compound & symmetry & case & theory & remark & result & expt. \\
\hline
orthorhombic Ca2K3O6Sb & #70 & neutral potassium vacancy (site 2 of 2), supercell size: 24 atoms & PBEsol & - & net spin moment of the cell 0.999 μB; largest spin moment on one atom 0.137 μB & - \\
tetragonal As2Co2Sr & #139 & (101) slab, 3.8-Å-thick slab & PBE & - & largest spin moment on one atom 0.902 μB & - \\
CdI2-type magnesium diiodide & - & ultrathin sheet, layer count 2 & r2SCAN+D3(BJ) & - & cleavage energy 0.2 J/m² & - \\
orthorhombic IrO4Ti & #65 & neutral iridium vacancy, 24-site supercell, all Δμ = 0 relative to the elemental phases & LAK & doubtful: it includes the strain energy of another functional's geometry & formation energy 4.7 eV & - \\
MoS2Te2W & - & vanadium-for-molybdenum substitution in a sheet, +2.4% in-plane biaxial strain, 16.7% V doping & PBEsol & - & work function 5.1 eV & - \\
hexagonal NRe2 & #194 & (10-10) slab, 7.4-Å-thick slab & PBE & - & density of states within about 0.2 eV of the Fermi level 0.639 states/eV per atom & - \\
wurtzite aluminium nitride & - & (10-10) slab, 8.1-Å-thick slab & HSE06@PBE & - & computed band gap 3.8 eV & bulk AlN (wurtzite, P63mc): band gap 6.0 eV (300 K) \\
tetragonal Hf2O12Pb4SnTi & #107 & - & MACE-MPA-0+D3(BJ) (machine-learned potential) & - & highest zone-centre vibration of the computed cell 777.3 cm⁻¹; energy of mixing from Pb2HfTiO6 and Pb2HfSnO6 in the P4mm structure 2.127 meV/atom & - \\
Pb7S2Te5 & C2/m & neutral Pb interstitial, 42-atom cell, from the pure elements & r2SCAN & doubtful: it includes the strain energy of another functional's geometry & formation energy 3.0 eV & - \\
orthorhombic FeNi & #51 & - & r2SCAN & - & magnetic moment 1.8 μB per atom & Fe0.5Ni0.5 (alloy, Fm-3m): saturation moment per atom 1.65 μB (magnetisation) \\
Hf2Zr2NbC3N2 & Imm2 & - & r2SCAN & - & volume 12 Å³ per atom & - \\
hexagonal B8Sc3Y & #191 & neutral scandium vacancy, 24-site supercell, all Δμ = 0 relative to the elemental phases & LDA & doubtful: it includes the strain energy of another functional's geometry & formation energy 5.8 eV & - \\